Experiment gives SiC (3C, F-43m) a smallest direct gap of 6.0 eV (298 K). At the TPSSh level, 15R-SiC shows a computed smallest direct gap of 3.910 eV. Measurements on InBi (P4/nmm) find a volume of 29.88 Å³/atom (diffraction). According to PBEsol, hexagonal InBi in P6₃mc has a volume of 38 Å³ per atom. According to r2SCAN, InGa2Al3As4Sb2 in Cm has a shortest distance from Sb to its first shell of neighbours of 2.587 Å and a longest distance from Sb to its first shell of neighbours of 2.773 Å. At the PBEsol level, orthorhombic MgLiTe₂ in Amm2 shows a formation energy of -0.6 eV per atom. At the LDA level, trigonal ordered Sc₀.₅In₀.₅N in P3m1 (-4.5% uniaxial strain along [1-100]) shows a computed band gap of 1.5 eV. According to r2SCAN+D3(BJ), monoclinic YHSeS in Pm has an electron effective mass of 1.15 electron masses. According to HSE06, Zr3Pt3GeSi2 in Imm2 has a density of 9.596 g/cm³, a mean distance to the nearest neighbour of 2.622 Å, a lattice constant a of 4.319 Å, a lattice constant b of 12.96 Å, a lattice constant c of 6.109 Å and a mean distance from Zr to its 4 nearest neighbours of 2.645 Å. At the PBEsol+DMFT level, ScNb2Pt6Ni3 in C2/m shows a largest lasting moment of a d shell in the paramagnet of 0.203 μB, a largest instantaneous moment of a d shell of 1.726 μB and a mass enhancement of the quasiparticles of 1.196. At the PBEsol level, monoclinic Pb₃S₂Cl₂ in C2/m shows a hole mass (harmonic mean over directions) of 0.346 m_e, a shear modulus (Hill average) of 8.23 GPa, a Young's modulus (Hill average) of 21.91 GPa, a highest zone-centre vibration of the computed cell of 240.0 cm⁻¹, a Poisson's ratio (Hill average) of 0.331 and a longitudinal speed of sound in a polycrystal of 2.370 km/s. At the OFR2 level, WPt2Ni in I4/mmm (on the lattice of WRu2Ni) shows a magnetic moment of 0.0 μB per atom. At the HSE06 level, rhombohedral CaCu₄P₂ in R3̄m shows a formation energy of -0.5 eV per atom. According to r2SCAN, Sr4P2HBr in R-3m has a volume of 29 Å³ per atom. At the TASK level, tetragonal ordered Ge₀.₅Si₀.₅C in P4̄m2 (+2% biaxial strain in the (001) plane) shows a computed band gap of 2.3 eV. According to HSE06+D3, trigonal Ir₄S₃OCl₄ in P3m1 (remark: doubtful: the cell and its end members may not have kept one structure) has an energy of mixing from IrSCl and IrOCl in the P3m1 structure of 5.663 meV/atom. According to PBEsol, monoclinic MoSe₃ in P2₁/c has a computed band gap of 0.0 eV. According to PBEsol, rhombohedral SrMg₂Rh in R3m (remark: without LO-TO splitting) has a highest zone-center phonon of 319 cm⁻¹. According to PBEsol, trigonal ordered In₀.₅Al₂.₅As₂Bi in P3m1 has a computed band gap of 0.0 eV. According to PBEsol, monoclinic Sr₂GaTaO₆ in C2/m has a lowest optical phonon at the zone centre (negative if imaginary) of 43.96 cm⁻¹. According to PBEsol+D3, rhombohedral Na₂LiAg₃C₆ in R32 (+1.5% uniaxial strain along [11-20]) has a volume of 19 Å³ per atom. At the r2SCAN level, tetragonal Rb₂PdBr₄ in I4/mmm shows a computed band gap of 1.6 eV. At the M06-SX level, hexagonal BaSi₂ in P6/mmm (-3% biaxial strain in the (11-20) plane, other dimensions held) shows a density of states within about 0.2 eV of the Fermi level of 0.412 states/eV per atom, a mean Fermi velocity of 8.187 10⁵ m/s and a mean in-plane stress, positive in tension of -4.651 GPa. According to CHGNet 0.3.0 (machine-learned potential), triclinic CuSnF₆ in P1̄ (-4.5% uniaxial strain along [010]) has an energy relative to the unstrained cell of 2.205 meV/atom and a uniaxial stress, positive in tension of -1.133 GPa. At the r2SCAN+D3(BJ) level, monoclinic HfVS₄ in P2/m shows a magnetic moment of 0.2 μB per atom. At the r2SCAN level, trigonal ZrW₂S₂Se₄ in P3̄m1 shows a computed band gap of 0.0 eV. According to MACE-MPA-0 (machine-learned potential), tetragonal AgAlSiS₄ in I4̄ has a bulk modulus of 41 GPa. According to r2SCAN, Ge3Sn4 in R3m (remark: without LO-TO splitting) has a highest zone-center phonon of 253 cm⁻¹. Measurements on YAlO3 (perovskite, Pnma) find a formation enthalpy of -1813.4 kJ/mol (298 K). At the TM level, rhombohedral YAlO₃ in R3̄ shows a formation energy of -3.3 eV per atom. At the GFN1-xTB (tight binding) level, monoclinic SnPbGe₃Si₃ in Pm (-1.6% biaxial strain in the (001) plane) shows a volume of 26 Å³ per atom. According to r2SCAN+D3(BJ), tetragonal BaYF₅ in P4/mmm (-0.75% biaxial strain in the (001) plane) has a lowest optical phonon at the zone centre (negative if imaginary) of 97.20 cm⁻¹, a mean electronic relative permittivity of 2.562, a long-wavelength refractive index (mean over directions) of 1.601 and a birefringence (extraordinary less ordinary index) of -0.023. According to HISS+SOC, tetragonal ordered AlP₀.₂₅As₀.₂₅Sb₀.₅ in P4̄m2 has a computed band gap of 1.4 eV. According to HSE06, cubic Ru₂AlSi in Fm3̄m (-0.5% uniaxial strain along [110]) (remark: without LO-TO splitting) has a highest zone-center phonon of 367 cm⁻¹. At the LDA level, tetragonal SrCd₃S₄ in P4/mmm shows a computed band gap of 0.0 eV.